First-principles data

GGA-PBEsol gives monoclinic ZrTi3O8 (space group P2/m) (-3% biaxial strain in the (010) plane, other dimensions held) (remark: without LO-TO splitting) a highest optical phonon frequency at Γ of 867 cm^-1.
Stillinger-Weber (force field) gives CdHgSSe (space group P3m1) (+1.5% uniaxial strain along [11-20], other dimensions held) (remark: without LO-TO splitting) a highest optical phonon frequency at Γ of 354 cm^-1.
DFT-LDA gives monoclinic Ga4AlPAs4 (space group Cm) (remark: doubtful: it includes the strain energy of another functional's geometry) a ΔEf of -0.35 eV per atom.
GFN1-xTB (tight binding) gives trigonal Ga5BAs6 (space group P3m1) (+1.5% biaxial strain in the (10-10) plane) an E_strain of 3.608 meV per atom and a direction-averaged in-plane stress σip (positive for tension) of 1.734 GPa.
MACE-MPA-0 (machine-learned potential) gives tetragonal Sn2HfRuO6 (space group I4/m) a ΔEf of -1.85 eV per atom.
PET-OMAD-S (machine-learned potential) predicts that MgO (space group Fm-3m) (-2.4% biaxial strain in the (111) plane) has a volume of 9.0 Å³ per atom. In the lab, unstrained MgO (Fm-3m) shows a volume of 9.33 Å³/atom (diffraction).
PET-OMAD-S (machine-learned potential) gives rhombohedral MgZnO2 (space group R3m) (+1.2% biaxial strain in the (0001) plane) an E_strain of 2.511 meV per atom and a direction-averaged in-plane stress σip (positive for tension) of 2.813 GPa.
r²SCAN gives Ti2AlC MAX phase (space group P63/mmc) a DOS near EF (about ±0.2 eV) of 0.316 states/eV per atom.
SevenNet-0+D3(BJ) (machine-learned potential) predicts that YSc4GaN6 (space group Cm) has a frequency of the lowest Γ-point optical mode (negative values denote imaginary frequencies) of 87.14 cm^-1.
GGA-PBE predicts that pyrite-type platinum diarsenide has a polycrystalline longitudinal sound velocity of 4.880 km s⁻¹, a polycrystalline transverse sound velocity of 2.827 km s⁻¹ and an elastic Debye temperature θD of 353.0 K. In experiments on PtAs2 (Pa-3), the Debye temperature is 325 K (approximate).
PBE+D3(BJ) predicts that hexagonal V3WS4Se4 (space group P-6m2) has a ΔEf of -0.83 eV per atom.
SevenNet-l3i5 (machine-learned potential) gives trigonal Ge3As4 (space group P31c) a compression modulus of 33 GPa.